According to MS0, Li2RaTiSe4 (lithium radium titanium selenide) [I-42m] has a mean atomic volume of 27 Å³/atom.
At the PBEsol level, chalcopyrite CdSnAs2 [I-42d] (-1% uniaxial strain along [100]) shows a total energy per atom referenced to zero strain of 0.395 meV per atom and a uniaxial stress σ (positive in tension) of -0.411 GPa.
According to PET-MAD-S 1.6+D3(BJ) (machine-learned potential), SiCl2F3I [Cmce] (at 2 GPa) has a mean atomic volume of 20 Å³/atom.
According to PBEsol, intermetallic Mn3Sn [P6_3/mmc] (at 4 GPa) has a mean atomic volume of 13 Å³/atom.
At the r2SCAN+D3(BJ) level, bromoform (CHBr3) [P6_3] (at 4.5 GPa) shows a calculated minimum vertical band gap of 3.637 eV.
At the PBEsol level, Hf4S [Pm-3m] shows a bulk elastic modulus of 136 GPa.
According to PBEsol, In2Ga2Al3Sb7 (indium gallium aluminum antimonide) [R3m] has a ΔHf of -0.1 eV per atom.
According to r2SCAN, intermetallic Fe3Pt2Pd3 [P-4m2] has a magnetic moment per atom of 1.4 μ_B/atom.
According to optPBE-vdW, Y2Mo2O7 [Fd-3m] has a DOS near EF (about ±0.4 eV) of 0.293 states/eV per atom, a spin polarisation in the vicinity of the Fermi level of 88.31 % and a maximum spin magnetic moment on a single atom of 1.703 μB.
At the vdW-DF3-opt1 level, TiNb3C4 [Pmm2] shows a ΔHf of -0.3 eV per atom.
At the LDA level, GeO2 [I41/amd] shows an orientationally averaged effective hole mass (harmonic average) of 2.419 m_e.
According to HISS, Ti2Fe2Rh2GaAl [P-4m2] (+4.5% shear strain between [100] and [001]) has a calculated band gap of 1.4 eV.
At the vdW-DF-C09 level, intermetallic PdAu2In4 [R-3m] shows a DOS near EF (about ±0.2 eV) of 0.371 states/eV per atom.
Experiment gives TiO2 (C2/m) a band gap of 3.0 eV (TiO2 (B), n-type). At the HSE06 level, titanium dioxide(B) [C2/m] shows a calculated band gap of 4.3 eV.
At the r2SCAN+rVV10 level, yttrium oxyiodide [R-3m] (+1.2% biaxial strain in the (0001) plane) shows a calculated band gap of 2.6 eV.
At the AM05 level, Y4Ge3 (yttrium germanide) [I-43d] (at 1.5 GPa) shows a calculated band gap of 0.0 eV.
According to optB88-vdW, MgBi2Te4 (magnesium bismuth telluride) [R-3m] has an orientationally averaged effective hole mass (harmonic average) of 0.171 m_e.
According to HSE06, C14H18Br2At2N2 [P-1] (at 4.5 GPa) (remark: doubtful: the cell isn't fully relaxed) has an electron band mass of 3.65 m_e.
At the SevenNet-l3i5 (machine-learned potential) level, intermetallic CoNiPd2 [P-6m2] shows an elastic constant C44 of 46.45 GPa, a Hill-averaged Poisson ratio of 0.355, a longitudinal wave velocity of the polycrystalline aggregate of 4.900 km s⁻¹, a transverse wave speed cT in a polycrystalline solid of 2.325 km s⁻¹ and an elastic Debye temperature θD of 327.7 K.
According to PBEsol, intermetallic MnZn3Pt12 [Im-3m] has a bulk elastic modulus of 247 GPa.
At the r2SCAN level, Cu3AsTe4 [Pmn2_1] shows a DOS near EF (about ±0.4 eV) of 0.396 states/eV per atom.
According to MACE-MPA-0 (machine-learned potential), ordered NiSi0.5Ge0.5 [Fm-3m] (at 4 GPa) (remark: without LO-TO splitting) has a highest-frequency Γ mode without LO–TO splitting of 233 cm^-1.
According to r2SCAN, ordered Mg0.75Hg0.25S [P-43m] has a mean atomic volume of 23 Å³/atom.
At the SCAN0 level, SbSe2 [C2/m] (started as C2/m) shows a calculated band gap of 1.9 eV.
In experiments on Ag3AsSe3 (R3c), the formation enthalpy is -101.8 kJ/mol (powder, 298 K, EMF with solid electrolyte). At the SevenNet-l3i5 (machine-learned potential) level, Ag3AsSe3 [R3c] shows a ΔHf of -0.1 eV per atom.
According to mBJ, NaAgGa2Te4 (sodium silver gallium telluride) [I-42m] has a calculated minimum vertical band gap of 0.924 eV.
In the lab, La2Si2O7 (P-1) shows a = 6.811, b = 6.866, c = 12.502 Å (single crystal, single-crystal diffraction, on the paper's own axes). In the lab, unstrained La2Si2O7 (monoclinic, P21/c) shows a density of 4.85 g/cm³. According to r2SCAN, H-type lanthanum disilicate (+0.8% uniaxial strain along [010]) has a length of lattice vector a of 6.813 Å, a unit cell dimension b of 6.930 Å, a unit-cell parameter c of 12.50 Å, a ρ_calc of 5.061 g/cm³, a mean nearest-neighbour (NN) spacing of 1.765 Å and a shortest O nearest-neighbour distance of 1.600 Å.
According to PET-OMat-S (machine-learned potential), Ba2Mg2Sb3 [C2/m] (-0.5% uniaxial strain along [001]) has a total energy per atom referenced to zero strain of 0.162 meV per atom and a uniaxial stress σ (positive in tension) of -0.285 GPa.
When C12H4Br4O2 (P21/c) at ambient pressure is measured, the volume is 14.55 Å³/atom (100 K, diffraction). At the HSE06+D3(BJ) level, C12H4Br4O2 [P21/c] (at 2 GPa) shows a mean atomic volume of 13 Å³/atom.
According to BEEF-vdW, Mg2Al2S3Te2 [P-3m1] has a ΔHf of -1.0 eV per atom.
According to PBEsol, intermetallic Au7Pt [I4/mmm] has a mean atomic volume of 17 Å³/atom.
At the r2SCAN level, Cd2HgMg2S4Se [C2] (C2 order with 61% unlike pairs) shows a ρ_calc of 5.616 g/cm³, a mean nearest-neighbour (NN) spacing of 2.654 Å, a length of lattice vector a of 6.672 Å, a unit cell dimension b of 19.25 Å, a unit-cell parameter c of 6.668 Å and an interaxial angle β in the conventional cell of 109.8 degrees.